DFT-HSE06 predicts that YKrCl3 [Pm-3m] has a computed electronic band gap of 5.34 eV. r²SCAN+U gives MgVReO7 [R3] a computed electronic band gap of 2.94 eV. DFT-HSE06 gives KMgAlF6 [Imma] a computed electronic band gap of 8.72 eV. DFT-HSE06 predicts that SrAlPbH [P3m1] has a computed electronic band gap of 0.82 eV. DFT-HSE06 predicts that AgSbCl6 [R-3] has a computed electronic band gap of 2.15 eV. DFT-r2SCAN gives Nd3GaO6 [Cmc21] (remark: 4f levels left out) a computed electronic band gap of 4.30 eV. DFT-HSE06 predicts that phosphorus trifluoride (PF3) [P63mc] has a computed electronic band gap of 7.35 eV. DFT-HSE06 gives Mg2HfBr6 [P3m1] a computed electronic band gap of 1.52 eV. r²SCAN+D4 gives P2O2F4 [P-1] a computed electronic band gap of 5.84 eV. DFT-PBEsol predicts that Zr5Ga3Ge [P63/mcm] has a computed electronic band gap of 0.00 eV. DFT-r2SCAN predicts that Ru3ZnSi2 [P4/mmm] has a computed electronic band gap of 0.00 eV. DFT-HSE06 predicts that CdTeF6 [R-3] has a computed electronic band gap of 4.55 eV. r²SCAN+rVV10 predicts that lithium cyanamide (Li2CN2) [Pnnm] has a computed electronic band gap of 4.81 eV. In experiments on PbBiO2Cl (alloy, I4/mmm), the band gap is 2.55 eV (optical absorption edge). HSE06+D3 gives PbBiO2Cl [I4mm] a computed electronic band gap of 2.80 eV. r²SCAN+U gives Cd2MnO3 [P31m] a computed electronic band gap of 0.08 eV. DFT-r2SCAN gives antimony tribromide (SbBr3) [R3c] a computed electronic band gap of 2.86 eV. DFT-HSE06 gives lanthanum beryllate (La2Be2O5) [C2/c] a computed electronic band gap of 5.75 eV. DFT-HSE06 gives NaPbSbTe3 [Cc] a computed electronic band gap of 0.69 eV. r²SCAN+U predicts that CsCrO2 [C2/m] has a computed electronic band gap of 0.81 eV. DFT-HSE06 predicts that NaF2 [Immm] has a computed electronic band gap of 3.64 eV. DFT-r2SCAN gives TlBa2TeO6 [R-3] a computed electronic band gap of 0.00 eV. DFT-PBE gives CeIr3Al2 [P6/mmm] a computed electronic band gap of 0.00 eV. DFT-HSE06 predicts that potassium thioantimonate (K3SbS4) [Cmc21] has a computed electronic band gap of 3.39 eV. Measurements on FePSe3 (R-3) find an optical gap of 1.3 eV (at an unstated temperature, on a bulk crystal). r²SCAN+rVV10 predicts that FePSe3 [P-1] has a computed electronic band gap of 0.61 eV.